DFT results

Ca₂Bi₂O₇ (space group C2/m)
functional: PBEsol
remark: without LO-TO splitting
highest-frequency Γ mode without LO–TO splitting: 708 cm-1

C15 NbCo₂ (space group Fd3̄m), (001)-plane biaxial strain: +3%
functional: r²SCAN
remark: without LO-TO splitting
highest-frequency Γ mode without LO–TO splitting: 337 cm-1

NaLuRuH6 (space group F-43m), +4.5% shear strain between [110] and [001]
functional: PBEsol
remark: without LO-TO splitting
highest-frequency Γ mode without LO–TO splitting: 1867 cm-1

GeP₂ (space group Pa3̄), P = 16 GPa
functional: PBEsol
remark: without LO-TO splitting
highest-frequency Γ mode without LO–TO splitting: 515 cm-1

4H-ZnS (space group P63mc), +2% uniaxial strain along [11-20]
functional: PBEsol
remark: without LO-TO splitting
highest-frequency Γ mode without LO–TO splitting: 335 cm-1
observed: unstrained ZnS (F-43m): highest zone-centre phonon = 276.9 cm⁻¹ (inelastic neutron scattering at room temperature)

Lu₂B (space group Fm3̄m)
functional: PBEsol
remark: without LO-TO splitting
highest-frequency Γ mode without LO–TO splitting: 368 cm-1

ZnO (space group I4/m)
functional: r²SCAN
remark: without LO-TO splitting
highest-frequency Γ mode without LO–TO splitting: 655 cm-1
observed: ZnO (P63mc): highest zone-centre phonon = 552 cm⁻¹ (the silent B1 mode, at 10 K, by inelastic neutron scattering, on a single crystal)

BaSrCu₂S₂F₂ (space group P4mm)
functional: PBEsol
remark: without LO-TO splitting
highest-frequency Γ mode without LO–TO splitting: 306 cm-1

Cd3Hg2Zn2Se7 (space group R3m)
functional: Stillinger-Weber (force field)
remark: without LO-TO splitting
highest-frequency Γ mode without LO–TO splitting: 315 cm-1

full-Heusler MnFe₂Si, (110)-plane biaxial strain: -0.8%
functional: r²SCAN
remark: without LO-TO splitting
highest-frequency Γ mode without LO–TO splitting: 367 cm-1

Cu2SnTe3 (space group Imm2), +1% biaxial strain in the (010) plane
functional: PET-OMAD-S (machine-learned potential)
remark: without LO-TO splitting
highest-frequency Γ mode without LO–TO splitting: 178 cm-1

Nb₃Co₄Cu (space group I4/mmm)
functional: MACE-MPA-0 (machine-learned potential)
remark: without LO-TO splitting
highest-frequency Γ mode without LO–TO splitting: 235 cm-1

BaRh2Sn2 (space group I4/mmm)
functional: SevenNet-l3i5 (machine-learned potential)
remark: without LO-TO splitting
highest-frequency Γ mode without LO–TO splitting: 193 cm-1

Hf₃ScTi₄As₄ (space group I4mm), with the lattice vectors of Hf₃ScTi₄P₄
functional: PBEsol
remark: without LO-TO splitting
highest-frequency Γ mode without LO–TO splitting: 399 cm-1

Mn3Pt (space group P63/mmc)
functional: HSE12s
remark: doubtful: a missing or small moment may come from starting with too little spin, or none; without LO-TO splitting
highest-frequency Γ mode without LO–TO splitting: 341 cm-1

Zn3Hg3Se5Te (space group P3m1)
functional: r²SCAN
remark: without LO-TO splitting
highest-frequency Γ mode without LO–TO splitting: 225 cm-1